Task: estimate the r²SCAN result for BaLaFe4O7 (P63mc).
Answer: magnetization M 0.59 Bohr magnetons per atom

Task: estimate the PET-MAD-S 1.6 (machine-learned potential) result for ordered Hf0.5Zr0.5O2 (P-4m2) (at 4 GPa).
Answer: atomic volume 11.0 Å³ per atom

Q: What does GGA-PBEsol give for epsilon-iron monosilicide?
A: The atomic volume is 10.7 Å³ per atom.

Task: estimate the GGA-PBEsol result for Ga3NPAs (P3m1).
Answer: Θ_D (elastic) 374.7 K

Q: What does GGA-PBEsol give for Pt3PdGeSi3 (Pm) (+3% biaxial strain in the (010) plane, other dimensions held)?
A: The D(E) averaged from about 0.2 eV below to about 0.2 eV above E_F is 0.271 states/eV per atom, the strain energy E_s is 30.45 meV atom⁻¹ and the mean in-plane stress (negative in compression) is 9.690 GPa.

Task: estimate the GGA-PBEsol result for AcH2 (Fm-3m) (-2.25% uniaxial strain along [111]).
Answer: min. optical phonon freq. at Γ (imag. as negative) 820.2 cm^-1

Task: estimate the PET-OMAD-S (machine-learned potential) result for CSi5N8 (F-43m).
Answer: min. optical phonon freq. at Γ (imag. as negative) 262.4 cm^-1

Q: What does GGA-PBEsol give for intermetallic Mn2FePtZn4 (Pmmm) (+2% uniaxial strain along [100], other dimensions held)?
A: The D(E) averaged from about 0.2 eV below to about 0.2 eV above E_F is 0.650 states/eV per atom, the spin polarization around the Fermi energy is -53.56 %, the maximum spin magnetic moment on a single atom is 3.256 Bohr magnetons, the strain energy E_s is 3.659 meV atom⁻¹ and the uniaxial normal stress (compression negative) is 4.364 GPa.

Experimentally, LiF (Fm-3m) has a bulk modulus of 69.9 GPa (4.2 K).
Q: What does SCAN give for lithium fluoride (LiF)?
A: The compression modulus is 86 GPa.

Q: What does rev-vdW-DF2 give for ordered W0.25Mo0.75O3 (Pm)?
A: The hole effective mass m_h* harmonically averaged over directions is 1.776 m_e.

Q: What does GGA-PBE give for a sheet of In4SSe2Te3 (on the lattice of Sb4SSe2Te3) (remark: doubtful)?
A: The electron affinity is 4.00 eV.

Q: What does GLLB-SC give for GaAlB2N4 (P3m1) (+1.5% biaxial strain in the (0001) plane)?
A: The theoretical band gap is 4.71 eV.

Q: What does SevenNet-0 (machine-learned potential) give for CrNbS2O10 (P4) (+1% uniaxial strain along [100]) (remark: doubtful: the cells may differ in a second way, such as a distortion that only some of them made, so their differences needn't come from the stated change)?
A: The atomic volume is 12.2 Å³ per atom.

Task: estimate the PBE+U result for the potassium nickel oxide K6Ni2O5 (C2/m).
Answer: unit cell dimension a 6.751 angstrom, cell parameter along the b axis 11.63 angstrom, unit-cell parameter c 6.628 angstrom and β angle of the conventional unit cell 90.80 °

Task: estimate the GW (G0W0@PBE) result for bismuth oxyselenide (Bi2O2Se) (I4/mmm).
Answer: theoretical minimum vertical band gap 1.841 eV

Q: What does GLLB-SC give for ordered AlP0.875As0.125 (Cm) (remark: doubtful)?
A: The electron effective mass is 0.24 m_e.

Q: What does GGA-PBEsol give for intermetallic LiCaZn2 (F-43m) (remark: without LO-TO splitting)?
A: The top zone-centre optical mode is 312 cm^-1.

Task: estimate the GGA-PBE result for the lanthanum yttrium tantalum oxide LaYTa2O8 (P2) (+0.5% uniaxial strain along [010]).
Answer: hole effective mass m_h* harmonically averaged over directions 2.343 m_e

Task: estimate the r²SCAN result for ZrHf2O6 (C222) (at 1.5 GPa).
Answer: atomic volume 24.3 Å³ per atom

In the lab, unstrained GeO2 (rutile, P42/mnm) shows a band gap of 4.68 eV (10 K, optical absorption).
Task: estimate the HSE06@PBE result for tetragonal germanium dioxide (-0.75% uniaxial strain along [001]).
Answer: theoretical band gap 3.51 eV

Q: What does LDA give for LiSb2NbO6 (P4mm)?
A: The theoretical band gap is 0.51 eV.

Experimentally, ZrNiSn (F-43m) has a Poisson's ratio of 0.249 (half-Heusler, polycrystal, RUS) and a Debye temperature of 398 K (from elastic constants, speeds of sound).
Task: estimate the GGA-PBEsol result for half-Heusler zirconium nickel tin.
Answer: polycrystalline Poisson's ratio ν (Hill average) 0.253, polycrystalline longitudinal elastic wave velocity v_l 5.492 km/s, transverse elastic wave velocity in the polycrystal 3.158 km/s and Θ_D (elastic) 393.9 K

Q: What does GGA-PBEsol give for CoNiCu (Cm) (-3% uniaxial strain along [010], other dimensions held) (remark: doubtful)?
A: The strain energy E_s is 11.36 meV atom⁻¹.

Q: What does GGA-PBEsol give for LiNbO3-type ZnGeO3 (R3c) (+1% biaxial strain in the (0001) plane)?
A: The theoretical band gap is 1.54 eV.